PBEsol run on Au2Ag3Pd3In2 in #6, Pm site ordering, fraction of unlike pairs = 58% finished: crystallographic density Dx = 12.38 g/cm3, average nearest-neighbour interatomic distance = 2.774 Å, lattice constant a = 5.074 Å, lattice parameter b = 2.982 Å, length of lattice vector c = 11.35 Å, angle between the a and c axes of the conventional cell = 98.42 °
r2SCAN run on GeSiO4 in #20 finished: calculated minimum direct energy gap = 4.866 eV
PBEsol run on Ni15Al4Ge in #123 finished: net magnetic moment μ = 0.14 μ_B/atom
r2SCAN run on Pb3Ti2SnO9 in #6 (remark: doubtful: it includes the strain energy of another functional's geometry) finished: E_f = -2.28 eV/atom
PET-OMat-S (machine-learned potential) run on Y6ScInN8 in #166, (10-10)-plane biaxial strain: -3%, cell clamped out of plane finished: ΔE vs. the undeformed cell = 33.14 meV/atom, average of the two in-plane principal stresses (tension taken as positive) = -13.43 GPa
SevenNet-0+D3(BJ) (machine-learned potential) run on Lu4GaNbO10 in #9 finished: average volume per atom = 14.1 Å3/atom
PBE+D3(BJ) run on WSnS3Se in #156, (0001)-plane biaxial strain: +2%, cell clamped out of plane (remark: doubtful) finished: ΔE vs. the undeformed cell = 8.868 meV/atom
PBEsol+D3 run on MgCdAl4O8 in #216 (remark: doubtful: it includes the strain energy of another functional's geometry) finished: E_f = -2.88 eV/atom
PBE run on In in Im-3m finished: average volume per atom = 27.3 Å3/atom; vs observed: In (I4/mmm): volume 26.02 Å³/atom (diffraction)
PW91 run on Hf3VAlSi3 in #6 (remark: doubtful: it includes the strain energy of another functional's geometry) finished: E_f = -0.56 eV/atom
PBE run on YGaN2 in #115, +1.5% strain applied along the [001] axis finished: CBM effective mass = 0.22 mₑ
PBE run on Ti4PtAl7 in #47 finished: average volume per atom = 15.8 Å3/atom
PBE run on LuCuNBr in #156 finished: average volume per atom = 18.8 Å3/atom
r2SCAN run on CuO in #131, uniaxial ε_[110] = +2%, ε⊥ = 0 finished: calculated VBM–CBM gap = 0.00 eV
PET-MAD-S 1.6 (machine-learned potential) run on CsNaCl2 in #63 finished: lowest optical-branch frequency at the BZ center (negative for an imaginary mode) = 36.94 cm^-1
PBE run on Sn6SSe2Te3 in C2/m finished: mean Sn-site bond distance (CN = 6) = 3.097 Å